Simulation summary

Crystal	Symmetry	Theory	Remark	Result	expt.
gamma-lithium thiophosphate	-	DD-r²SCANH	-	calculated E$_{gap}$ 4.90 eV	-
Sc$_{2}$SbTe	P6$_{3}$/mmc	r²SCAN+rVV10	-	calculated E$_{gap}$ 0.00 eV	-
Li$_{4}$Zn$_{7}$Sn$_{3}$P$_{10}$	C2	r²SCAN+rVV10	-	calculated E$_{gap}$ 1.29 eV	-
CaSbSe2I	C2/m	r²SCAN+rVV10	-	ΔE$_{f}$ -1.14 eV per atom	-
ReGaSi	P4/nmm	r2SCAN	-	calculated density 11.56 g/cc; formation energy ΔE$_{cp}$ relative to the most competing phases -43 meV per atom; E$_{coh}$ 5.34 eV per atom	-
K$_{2}$PtAs$_{2}$	Cmcm	r2SCAN	-	calculated E$_{gap}$ 0.45 eV	-
RbAlSn	P4/nmm	r2SCAN	-	room-temperature resistivity 64.4 uOhm cm	-
BaH$_{2}$S$_{2}$	R-3m	HSE06	-	calculated lowest direct bandgap 4.14 eV	-
Zr$_{2}$CdC	P6$_{3}$/mmc	r2SCAN	-	room-temperature resistivity 28.1 uOhm cm	-
LiCuS	Cmcm	r²SCAN+D4	-	volume per atom 16.7 A^3/atom	-
WOSCl$_{6}$	C2	the Bethe-Salpeter equation (on r²SCAN's bands)	-	lowest singlet exciton binding energy from the Bethe–Salpeter equation 0.634 eV; splitting between the lowest singlet and the lowest bright exciton 0.000 meV; total oscillator strength per unit volume of the lowest-energy bright exciton 0.61 per nm³; f$_{osc}$ (first bright exciton, optimal polarization) 1.8 per nm³; E(S$_{1}$) − E(T$_{1}$) 35.3 meV	-
TaIrZn	Cmcm	linear response in PBEsol	-	electron-phonon coupling constant 0.72	-
PbZrS$_{3}$	Pnma	r2SCAN	-	electronic dielectric constant 10.77; lowest optical phonon frequency at Γ 30 1/cm; max. Gamma-point phonon frequency (incl. LO/TO splitting) 399 1/cm; average frequency ω$_{avg}$ of the polar lattice vibrations 85 1/cm	-
SrNi$_{2}$Ge$_{2}$	I4/mmm	r2SCAN	-	solar-weighted absorptance of a planar surface 45 %; LSPR quality factor −ε′/ε″ (λ = 532 nm) 0.00; reflectance at 532 nm 44 %; daylight transmittance at a film thickness of 10 nm 36 %; reflectance difference between polarizations at 532 nm 7 points	-
K3Au3Sb2	R-3m	r2SCAN	-	net magnetic moment μ 0.00 Bohr magnetons per atom	-
CaTiOF$_{4}$	Cc	HSE06	-	calculated lowest direct bandgap 5.77 eV	-
SrZnSi	P6$_{3}$/mmc	PBEsol	-	calculated density 4.34 g/cc; DOS(E$_{F}$) 0.24 per eV per atom	density = 4.13 g/cm³ (Ni2In type, direct density measurement)
Hf$_{3}$Mo$_{2}$Si$_{3}$	P6$_{3}$/mcm	a learned potential, on a structure that the potential relaxed and DFT didn't	-	mean atomic volume of the structure optimised with a machine-learned potential and not with DFT 16.47 A^3/atom; formation energy from a machine-learning potential on its own relaxed structure without DFT relaxation -0.694 eV per atom; MLP-predicted formation energy with respect to competing phases for a structure relaxed by the MLP only, without DFT 75 meV per atom	-
ThPtSb	F-43m	r2SCAN	-	volume per atom 26.4 A^3/atom	-
YB7O12	P-3	r2SCAN	without LO-TO splitting	highest-frequency Γ mode without LO–TO splitting 1583 1/cm	-
Li$_{3}$BiSe$_{2}$Br$_{2}$	P3m1	r²SCAN+D4	-	low-frequency dielectric constant 22.9	-
CsK$_{2}$OI	P6$_{3}$/mmc	r²SCAN+rVV10	-	ΔE$_{f}$ -1.45 eV per atom	-
NaCdP	P4/nmm	r2SCAN	without LO-TO splitting	highest-frequency Γ mode without LO–TO splitting 279 1/cm	-
GaAl3N4	P-3m1	HSE06	-	calculated E$_{gap}$ 4.84 eV	Al0.75Ga0.25N (alloy, wurtzite, P63mc): band gap = 5.25 eV (film, 300 K, deep-UV photoluminescence)